Y3ScPt4Ag4 (space group Cm) / GGA-PBEsol / density of states within about 0.4 eV of the Fermi level: 0.487 states/eV per atom
Cd3Bi2S2Cl8 (space group C2/m) / r2SCAN+D3(BJ) / density: 4.697 g/cm³ / mean distance to the nearest neighbour: 2.601 Å / lattice constant a: 12.94 Å / lattice constant b: 7.573 Å / lattice constant c: 9.079 Å / β of the conventional cell: 118.8 °
CuInSeS (space group P1), P1 atomic arrangement with 58% mixed pairs / r²SCAN / formation energy: -0.57 eV/atom
NbW7 (space group P4/mmm) / OFR2 / volume: 15.9 Å³/atom
WZ indium monophosphide, -2.4% isotropic strain within the (10-10) plane / HSE / theoretical smallest direct gap: 1.585 eV / energy relative to the unstrained cell: 12.79 meV/atom / mean in-plane stress, positive in tension: -3.347 GPa [experiment: InP (P63mc): band gap = 1.42 eV (nanostructure, 300 K, photoluminescence)]
B4N2PAs (space group Cm) / TM / theoretical band gap: 0.00 eV
Rb2InBiBr6 (space group Fm-3m), on the lattice of Rb2InBiI6 / HSE / onset of strong absorption (10 per μm): 3.094 eV / reflectance at 589 nm: 11.92 % / refractive index at 589 nm: 2.055 / extinction coefficient at 589 nm: 0.000 / refractive index at 193 nm: 1.071 / extinction coefficient at 193 nm: 0.652
Na2ZnSnTe4 (space group I-4) / PET-OMat-S (machine-learned potential) / lowest optical phonon at the zone centre (negative if imaginary): 34.80 cm⁻¹
C5H3I2N (space group Fmm2), at p = 3 GPa / LDA / volume: 12.9 Å³/atom [experiment: C5H3I2N (Fmm2) at ambient pressure: volume = 16.30 Å³/atom (148 K, diffraction)]
CaZn2Ga (space group R-3m), constrained to the CaCu2Ga lattice / PET-OMAD-S (machine-learned potential) / bulk modulus: 66 GPa
ZrV2S4 (space group Cm) / MACE-MPA-0 (machine-learned potential) / shear modulus (Hill average): 46.27 GPa / Young's modulus (Hill average): 114.8 GPa / Poisson's ratio (Hill average): 0.240 / longitudinal speed of sound in a polycrystal: 5.558 km/s / transverse speed of sound in a polycrystal: 3.251 km/s / elastic Debye temperature: 414.1 K
BaAg2As2 (space group I4/mmm) / r²SCAN / volume: 23.5 Å³/atom [experiment: volume = 23.02 Å³/atom (295 K, diffraction)]
Mg3CdS4 (space group P-43m) / GW (G₀W₀@HSE06) / theoretical band gap: 4.61 eV
Mn4CoAl5 (space group P4/mmm), +1% (001) biaxial strain, out-of-plane dimension fixed / WC / magnetic moment: 0.95 μB/atom
aluminium orthovanadate (space group I41/amd) / AM05 (remark: doubtful: it includes the strain energy of another functional's geometry) / formation energy: -2.43 eV/atom
HfNbTaTiC4 (space group P-1) / PBEsol+DMFT / largest lasting moment of a d shell in the paramagnet: 0.053 μB / largest instantaneous moment of a d shell: 1.650 μB / mass enhancement of the quasiparticles: 1.037
CdCuO2 (space group I-42d) / r²SCAN / density: 6.298 g/cm³ / mean distance to the nearest neighbour: 2.016 Å / lattice constant a: 4.738 Å / mean distance from the Cu site to its 4 nearest neighbours: 1.950 Å
Pb2CdO3 (space group I4/mmm) / GGA-PBEsol / theoretical band gap: 1.07 eV
WMo3 (space group Fm-3m), at p = 5 GPa / GGA-PBEsol / volume: 15.2 Å³/atom
Fe5Pt6Mn (space group Cmmm) / r²SCAN / formation energy: -0.38 eV/atom
C12H16Cl2AuN4O2 (space group P-1) / BEEF-vdW (remark: doubtful: the average over energy may be far from the value at the Fermi level itself, and can even change the other way) / density of states within about 0.4 eV of the Fermi level: 0.074 states/eV per atom
HfZrTi4Mo2C6 (space group Pm) / HSE / volume: 12.0 Å³/atom
Cu4BeZnGe2Se6Te2 (space group Pm), +1.6% isotropic strain within the (001) plane / GGA-PBEsol / volume: 22.4 Å³/atom
tetragonal germanium(IV) oxide / WC / theoretical smallest direct gap: 1.539 eV [experiment: band gap = 4.68 eV (rutile, 10 K, optical absorption)]